Calculated properties

Hf2CSi in P63/mmc
functional: PET-OMAD-S (machine-learned potential)
cell volume per atom: 15 Å³/atom

Hf2ZrGa3 in Cmmm, +2.25% biaxial strain in the (001) plane
functional: r2SCAN+SOC
cell volume per atom: 19 Å³/atom

Cd3Se2Te in P3m1
functional: DFT-HSE06
cell volume per atom: 31 Å³/atom

CdZnS2 in R3m, -0.8% [0001] uniaxial strain
functional: MACE-MPA-0 (machine-learned potential)
cell volume per atom: 23 Å³/atom

Au5In in P-62m
functional: DFT-r2SCAN
cell volume per atom: 18 Å³/atom

half-Heusler LiInGe
functional: DFT-PBEsol
cell volume per atom: 21 Å³/atom

orthorhombic zinc silicon nitride, biaxially strained by -0.5% in the (001) plane
functional: r2SCAN+D3(BJ)
cell volume per atom: 10 Å³/atom

Al3BSb2As2 in Amm2
functional: DFT-PBEsol
cell volume per atom: 23 Å³/atom

CdZn4Se5 in R3m, biaxially strained by -2.25% in the (0001) plane
functional: DFT-PBEsol
cell volume per atom: 23 Å³/atom

Ga3AlSb4 in P3m1
functional: optB86b-vdW
cell volume per atom: 29 Å³/atom

Na3ClF2 in P-3m1
functional: PET-MAD-S 1.6 (machine-learned potential)
cell volume per atom: 15 Å³/atom

ZrSe5 in Cmcm, -2.4% [001] uniaxial strain
functional: PET-OMAD-S+D3(BJ) (machine-learned potential)
cell volume per atom: 23 Å³/atom

MgPt2In in I4/mmm, -1.5% biaxial strain in the (001) plane
functional: DFT (LDA)
cell volume per atom: 16 Å³/atom

CoMn in Pm-3m
functional: DFT-r2SCAN
cell volume per atom: 11 Å³/atom

WC-type zirconium monotelluride
functional: PET-OMat-S (machine-learned potential)
cell volume per atom: 24 Å³/atom
experiment: volume 23.63 Å³/atom (diffraction)

YRhNiIn in Imm2
functional: DFT-r2SCAN
cell volume per atom: 18 Å³/atom

In3Ga3P4Sb2 in P3m1
functional: PET-OMat-S (machine-learned potential)
cell volume per atom: 27 Å³/atom

Ni6CoSb in P-6m2
functional: DFT-PBEsol
cell volume per atom: 11 Å³/atom

AuGeAs2 in C2/m
functional: DFT-PBEsol
cell volume per atom: 20 Å³/atom

CaCoRuGe2 in I-4m2
functional: optB88-vdW
cell volume per atom: 18 Å³/atom

CTe in P213
functional: rev-vdW-DF2
cell volume per atom: 19 Å³/atom

HgZn5S4Se2 in P3m1
functional: PET-OMat-S (machine-learned potential)
cell volume per atom: 22 Å³/atom

Cu4Al3 in Immm
functional: PET-OMat-S (machine-learned potential)
cell volume per atom: 13 Å³/atom

Zn2SnTe4 in P-42m
functional: AM05
cell volume per atom: 31 Å³/atom